DFT results

CaPtH4 in Immm, (001) surface, 10.2 Å film by HISS (remark: doubtful: it includes the strain energy of another functional's geometry) -> specific surface energy 0.19 J m⁻²
PtLaMg in P31m, neutral interstitial nitrogen atom, 27-atom simulation cell, with respect to the elemental phases by DFT-PBEsol -> E<sub>f</sub> -1.10 eV
PtSnHfSe<sub>6</sub> in R3, nanosheet, 1 monolayer by rVV10 -> electron effective mass m* 1.27 m₀
HfAs(001) surface in Cmcm, d<sub>slab</sub> = 17.5 Å by BEEF-vdW -> workfunction 3.50 eV
Ni<sub>5</sub>Pd<sub>4</sub>Fe<sub>2</sub> in C2/m by MACE-MPA-0 (machine-learned potential) -> volume 12.9 Å³ per atom
NbO, slab model of the (110) surface, about 10 Å thick, with tantalum in place of the outermost niobium by DFT-PBEsol -> workfunction 3.51 eV
InAlPt<sub>2</sub>Ta<sub>2</sub> in P-4m2 by hybrid DFT (HSE06) -> electron effective mass m* 0.26 m₀
sulvanite-type TaCu<sub>3</sub>Te<sub>4</sub> by DFT (r2SCAN) -> unit-cell parameter a 5.961 Å; vs experiment: a = 5.928 Å (powder, X-ray diffraction)
PtSn<sub>4</sub>S<sub>3</sub>Se<sub>7</sub> in Cm by rVV10 (remark: doubtful: differences from other cells or methods may come from unequal k-meshes, smearings or other settings) -> electron effective mass m* 0.72 m₀
TaZrSrBaO<sub>6</sub> in F-43m by DFT (LDA) -> near-Fermi-level density of states (DOS, window half-width ≈ 0.4 eV) 0.189 states/eV per atom
Al<sub>2</sub>Zn<sub>4</sub>Sc<sub>3</sub>(110) surface in C2/m, d<sub>slab</sub> = 7.7 Å by TM (remark: doubtful: it includes the strain energy of another functional's geometry) -> specific surface energy 1.82 J m⁻²
Ir, slab model of the (0001) surface, about 13 Å thick, with ruthenium in place of the outermost iridium by HISS+SOC -> calculated E<sub>gap</sub> 0.00 eV